Simulation summary

r2SCAN+rVV10 predicts that ScU<sub>3</sub>Sb<sub>2</sub>Te<sub>3</sub> (P6<sub>3</sub>/mcm, #193) has an E<sub>form</sub> of -0.94 eV/atom.
PBE predicts that Ni<sub>6</sub>As (P6<sub>3</sub>/m, #176) has a maximum local magnetic moment of 0.39 μB, a μ<sub>0M</sub> of 0.00 T, an absolute spin polarisation at the Fermi level of 0.0 % and an energy change from FM to the most stable non-FM ordering of 0.0 meV per magnetic atom.
PBE gives Li<sub>3</sub>LaSb<sub>2</sub> (P-3m1, #164) an E<sub>form</sub> of -0.89 eV/atom.
r2SCAN+rVV10 gives Cs<sub>2</sub>H<sub>2</sub>S<sub>3</sub>O<sub>11</sub> (C2, #5) a net magnetic moment μ of 0.00 μB/atom.
r²SCAN gives Ca<sub>4</sub>UTaO<sub>9</sub> (P3c1, #158) (remark: the magnetic order is undecided) a net magnetic moment μ of 0.07 μB/atom.
r²SCAN gives MnRh2TiTe2 (I-42d) a mass per unit volume of 8.04 g/cm3, a decomposition energy ΔE<sub>d</sub> (compound minus competing phases) of -12 meV per atom and a cohesive energy E<sub>c</sub> of 4.57 eV/atom.
HSE06 with spin-orbit coupling predicts that Hf<sub>4</sub>TaNb<sub>3</sub>O<sub>18</sub> (P1, #1) has a theoretical band-gap energy of 4.36 eV.
HSE06 predicts that tribasic sodium phosphate (I-42d, #122) has a theoretical min. direct gap of 6.44 eV.
r2SCAN+U predicts that Fe<sub>11</sub>O<sub>16</sub> (C2, #5) has an E<sub>form</sub> of -1.63 eV/atom.
r²SCAN gives LuTl<sub>3</sub>B (Pm-3m, #221) a theoretical band-gap energy of 0.00 eV.
PBE predicts that TlVI3 (P63/mmc) has a net magnetic moment μ of 0.00 μB/atom.
r2SCAN+rVV10 gives Cu<sub>2</sub>O(SeO<sub>4</sub>) (C2/m, #12) a maximum local magnetic moment of 0.64 μB, a μ<sub>0M</sub> of 0.00 T and an energy change from FM to the most stable non-FM ordering of -15 meV per magnetic atom.
r2SCAN+rVV10 predicts that Cs<sub>2</sub>Co<sub>2</sub>O<sub>5</sub> (Cmce, #64) has a maximum local magnetic moment of 2.63 μB, a μ<sub>0M</sub> of 0.00 T and an energy change from FM to the most stable non-FM ordering of -571 meV per magnetic atom.
r²SCAN predicts that ThZnBiN (P4/nmm, #129) has a net magnetic moment μ of 0.00 μB/atom.
r2SCAN+rVV10 gives La<sub>3</sub>NI<sub>3</sub> (P-31m, #162) a maximum local magnetic moment of 0.09 μB, a μ<sub>0M</sub> of 0.05 T, an absolute spin polarisation at the Fermi level of 92 % and an energy change from FM to the most stable non-FM ordering of 13.8 meV per magnetic atom.
HSE06 gives Cs<sub>2</sub>SnGeI<sub>6</sub> (Fm-3m, #225) a theoretical min. direct gap of 0.75 eV. In experiments on Cs2SnGeI6 (alloy, R3m), the band gap is 1.5 eV (film, optical absorption).
r²SCAN predicts that B2 CoAl (Pm-3m) has a mass per unit volume of 6.28 g/cm3 and a density of states at the Fermi level of 0.20 per eV per atom. In the lab, CoAl (Pm-3m) shows a density of 6.04 g/cm³ (given as specific gravity).
PBEsol predicts that KNi2Be4As2 (P4/mmm) has a theoretical band-gap energy of 0.00 eV.
r²SCAN gives Ho<sub>5</sub>In<sub>3</sub> (I422, #97) a cell volume per atom of 28.0 Å^3/atom.
PBE predicts that α-LiMgP has an E<sub>form</sub> of -0.79 eV/atom.
PBE gives NbMoB<sub>3</sub> (Cmcm, #63) an E<sub>form</sub> of -0.65 eV/atom.
r²SCAN gives ThMn<sub>3</sub>CoB (P6/mmm, #191) a mass per unit volume of 8.85 g/cm3, a cohesive energy E<sub>c</sub> of 4.59 eV/atom and a density of states at the Fermi level of 0.69 per eV per atom.
r²SCAN predicts that beta-Cu2P2O7 (C2/m) has a mass per unit volume of 4.12 g/cm3, a decomposition energy ΔE<sub>d</sub> (compound minus competing phases) of -17 meV per atom and a cohesive energy E<sub>c</sub> of 4.94 eV/atom. Experimentally, Cu2P2O7 (C2/c) has a density of 4.15 g/cm³.
r²SCAN gives RhPdAs (P4/nmm, #129) a cell volume per atom of 15.5 Å^3/atom.